1. As1 P1 Pb2 Rb2 [R3m, no. 160]: SevenNet-l3i5 (machine-learned potential) shear modulus (VRH average) 7.12 GPa, Hill-averaged Young's modulus 19.07 GPa, elastic stiffness coefficient c11 35.94 GPa, elastic stiffness coefficient c12 15.31 GPa, elastic stiffness coefficient c13 11.65 GPa, elastic stiffness coefficient c33 29.55 GPa
2. Ba1 O6 Sr5 [C2/m, no. 12]: rigid-ion Morse (force field) shear modulus (VRH average) 38.73 GPa, Hill-averaged Young's modulus 98.47 GPa, Hill-averaged Poisson ratio 0.271, longitudinal wave velocity of the polycrystalline aggregate 4.839 km/s, transverse elastic wave velocity in the polycrystal 2.711 km/s, elastic Debye temperature θ_D 345.1 K
3. Ni2 Pd1 Sn2 [P3m1, no. 156]: PET-OMat-S (machine-learned potential) shear modulus (VRH average) 46.74 GPa, Hill-averaged Young's modulus 125.0 GPa, elastic stiffness coefficient c11 197.9 GPa, elastic stiffness coefficient c12 118.2 GPa, elastic stiffness coefficient c13 73.57 GPa, elastic stiffness coefficient c33 229.0 GPa
4. Co2 Ni1 Sn2 [Pmma, no. 51]: PET-OMat-S (machine-learned potential) shear modulus (VRH average) 61.51 GPa, Hill-averaged Young's modulus 160.8 GPa, Hill-averaged Poisson ratio 0.307, longitudinal wave velocity of the polycrystalline aggregate 4.947 km/s, transverse elastic wave velocity in the polycrystal 2.608 km/s, elastic Debye temperature θ_D 350.4 K
5. Al1 As1 B3 P3 [Pmm2, no. 25]: PET-OMat-S (machine-learned potential) shear modulus (VRH average) 85.33 GPa, Hill-averaged Young's modulus 206.9 GPa, Hill-averaged Poisson ratio 0.212, empirical-model Hv 12.88 GPa, longitudinal wave velocity of the polycrystalline aggregate 8.401 km/s, transverse elastic wave velocity in the polycrystal 5.077 km/s
6. F6 Li2 Pb1 [R3, no. 146]: PET-MAD-S 1.6 (machine-learned potential) shear modulus (VRH average) 20.03 GPa, Hill-averaged Young's modulus 49.77 GPa, elastic stiffness coefficient c11 68.24 GPa, elastic stiffness coefficient c12 22.49 GPa, elastic stiffness coefficient c13 16.27 GPa, elastic stiffness coefficient c33 48.79 GPa
7. Pt2NiAl3 [R3m]: PET-OMat-S (machine-learned potential) shear modulus (VRH average) 20.78 GPa, Hill-averaged Young's modulus 59.22 GPa, elastic stiffness coefficient c11 151.2 GPa, elastic stiffness coefficient c12 110.8 GPa, elastic stiffness coefficient c13 125.2 GPa, elastic stiffness coefficient c33 178.0 GPa
8. Co2 P1 [I4/mmm, no. 139]: HSEsol shear modulus (VRH average) 137.3 GPa, Hill-averaged Young's modulus 353.7 GPa, Hill-averaged Poisson ratio 0.288, longitudinal wave velocity of the polycrystalline aggregate 7.701 km/s, transverse elastic wave velocity in the polycrystal 4.204 km/s, elastic Debye temperature θ_D 635.4 K
9. rock-salt HfC [Fm-3m]: MACE-MPA-0 (machine-learned potential) shear modulus (VRH average) 205.0 GPa, Hill-averaged Young's modulus 496.9 GPa, elastic stiffness coefficient c11 570.0 GPa, elastic stiffness coefficient c12 146.5 GPa, elastic stiffness coefficient c44 200.5 GPa, Hill-averaged Poisson ratio 0.212 [measured: shear modulus 179 GPa (ceramic, 298 K, self-bonded sintered compact), Young's modulus 424 GPa (rock salt), C11 500 GPa (B1 NaCl, 298 K), C12 114 GPa (B1 NaCl, 298 K), C44 180 GPa, Poisson's ratio 0.16]
10. As1 Cd1 Ga1 Se1 [R3m, no. 160]: vdW-DF2 shear modulus (VRH average) 20.84 GPa, Hill-averaged Young's modulus 53.28 GPa, elastic stiffness coefficient c11 68.44 GPa, elastic stiffness coefficient c12 23.90 GPa, elastic stiffness coefficient c13 22.70 GPa, elastic stiffness coefficient c33 86.83 GPa
11. Cr1 Mo4 Nb1 [Cmmm, no. 65]: SevenNet-0 (machine-learned potential) shear modulus (VRH average) 33.21 GPa, Hill-averaged Young's modulus 94.65 GPa, Hill-averaged Poisson ratio 0.425, longitudinal wave velocity of the polycrystalline aggregate 5.230 km/s, transverse elastic wave velocity in the polycrystal 1.891 km/s, elastic Debye temperature θ_D 255.1 K
12. As1 S5 W1 [C2/c, no. 15]: DFT (PBEsol) shear modulus (VRH average) 18.40 GPa, Hill-averaged Young's modulus 46.51 GPa, Hill-averaged Poisson ratio 0.264, longitudinal wave velocity of the polycrystalline aggregate 3.518 km/s, transverse elastic wave velocity in the polycrystal 1.993 km/s, elastic Debye temperature θ_D 237.4 K